{"compound": "barium disilicide (BaSi2)", "space_group": "P63/mmc", "method": "PBEsol", "theoretical band gap Eg [eV]": 0.00, "experiment": "BaSi2 (Pnma): band gap = 1.24 eV (diffuse reflectance)"}
{"compound": "Ca2BaSb2", "space_group": "P-3m1", "method": "HSE06", "theoretical band gap Eg [eV]": 1.75}
{"compound": "GeSi2C2Sn", "space_group": "P3m1", "system": "under +3.6% shear between [1-100] and [11-20]", "method": "MVS", "theoretical band gap Eg [eV]": 0.00}
{"compound": "GaAl4SbAs4", "space_group": "Imm2", "system": "at 6 GPa", "method": "PBEsol+D3(BJ)", "theoretical band gap Eg [eV]": 0.63}
{"compound": "WBaSe4", "space_group": "I41/amd", "system": "+1% isotropic strain within the (001) plane", "method": "WC", "theoretical band gap Eg [eV]": 0.99}
{"compound": "SnCuGe", "space_group": "F-43m", "method": "HSE06", "theoretical band gap Eg [eV]": 0.00}
{"compound": "aluminum niobate (AlNbO4)", "space_group": "F-43m", "method": "SOGGA11", "theoretical band gap Eg [eV]": 3.93}
{"compound": "Sc2O2Se", "space_group": "P-3m1", "method": "LDA", "theoretical band gap Eg [eV]": 0.88}
{"compound": "Ag2Br3Cl", "space_group": "Pm", "method": "PBEsol+D3(BJ)", "theoretical band gap Eg [eV]": 0.00}
{"compound": "PdSrF6", "space_group": "R-3", "method": "N12", "theoretical band gap Eg [eV]": 2.30}
{"compound": "cesium hexachloroantimonate (CsSbCl6)", "space_group": "R-3", "system": "-1.2% isotropic strain within the (0001) plane", "method": "RS-DDH", "theoretical band gap Eg [eV]": 4.76}
{"compound": "AlGa4N4Sb", "space_group": "Imm2", "method": "HSE06", "theoretical band gap Eg [eV]": 0.00}
{"compound": "PtRh2Al4", "space_group": "Cmmm", "method": "HSE06", "theoretical band gap Eg [eV]": 0.00}
{"compound": "C54-titanium disilicide", "system": "-1.2% isotropic strain within the (001) plane", "method": "PBEsol+DMFT", "theoretical band gap Eg [eV]": 0.00, "experiment": "unstrained TiSi2 (face-centred orthorhombic, Fddd): band gap = 0 eV (a metal, no gap)"}
{"compound": "wurtzite BAs", "space_group": "P63mc", "system": "-1.5% uniaxial strain along [0001]", "method": "CAM-B3LYP", "theoretical band gap Eg [eV]": 4.62, "experiment": "unstrained BAs (F-43m): band gap = 1.8 eV (approximate value)"}
{"compound": "PtCrZr2", "space_group": "Cmmm", "method": "MS1", "theoretical band gap Eg [eV]": 0.00}
{"compound": "beryllium oxide (BeO)", "space_group": "P63/m", "method": "MS-B86bl", "theoretical band gap Eg [eV]": 6.99, "experiment": "BeO (P63mc): band gap = 10.6 eV"}
{"compound": "ZrRu2Ge", "space_group": "Fm-3m", "system": "on the lattice of TiRu2Ge", "method": "vdW-DF-C09", "remark": "doubtful: the gap is so narrow that the bands may be crossed or inverted", "theoretical band gap Eg [eV]": 0.03}
{"compound": "CdB2C2", "space_group": "Pnnm", "method": "HSE06", "remark": "doubtful", "theoretical band gap Eg [eV]": 0.21}
{"compound": "n = 3 Ruddlesden–Popper Ti3Sr4O10", "system": "under biaxial strain of +1% in the (001) plane, other dimensions fixed", "method": "LC-ωPBE+SOC", "theoretical band gap Eg [eV]": 8.60, "experiment": "Ti3Sr4O10 (I4/mmm): band gap = 3.39 eV (film, 49.3 nm, in the basal plane, ellipsometry and reflectivity)"}
{"compound": "LiNbO3-type zinc metagermanate", "space_group": "R3c", "system": "uniaxial ε_[11-20] = +2%, ε⊥ = 0", "method": "r2SCAN+D3(BJ)", "theoretical band gap Eg [eV]": 2.23}
{"compound": "Cu2Zr3", "space_group": "I4/mmm", "method": "PBEsol", "theoretical band gap Eg [eV]": 0.00}
{"compound": "SnGe4O9", "space_group": "C2", "method": "HSE06", "theoretical band gap Eg [eV]": 4.72}
{"compound": "GaIn4As2P3", "space_group": "R3m", "method": "HSE06", "theoretical band gap Eg [eV]": 0.69}
{"compound": "Cd5SnSe5Te", "space_group": "P3m1", "method": "HSE06", "theoretical band gap Eg [eV]": 0.00}
{"compound": "CrNb6", "space_group": "C2/m", "system": "uniaxial ε_[100] = +1%, ε⊥ = 0", "method": "HSE12s", "theoretical band gap Eg [eV]": 0.00}
{"compound": "RuMn2Ti3", "space_group": "P4/mmm", "method": "PBEsol+DMFT", "theoretical band gap Eg [eV]": 0.00}
{"compound": "ScTa3Zr2", "space_group": "P-62m", "method": "r2SCAN", "theoretical band gap Eg [eV]": 0.00}
{"compound": "Pb5SnS4Se2", "space_group": "P-3m1", "method": "HISS", "theoretical band gap Eg [eV]": 0.70}
{"compound": "AlLiCs2F6", "space_group": "P-3m1", "system": "with the lattice vectors of Cs2LiRhF6", "method": "HSE06", "theoretical band gap Eg [eV]": 9.12}
{"compound": "Tl2LaAcS4", "space_group": "P2/m", "method": "HSE12s", "theoretical band gap Eg [eV]": 2.72}
{"compound": "MgHg4STe4", "space_group": "I-4m2", "system": "-1.5% biaxial strain in the (001) plane", "method": "B3PW91", "theoretical band gap Eg [eV]": 0.73}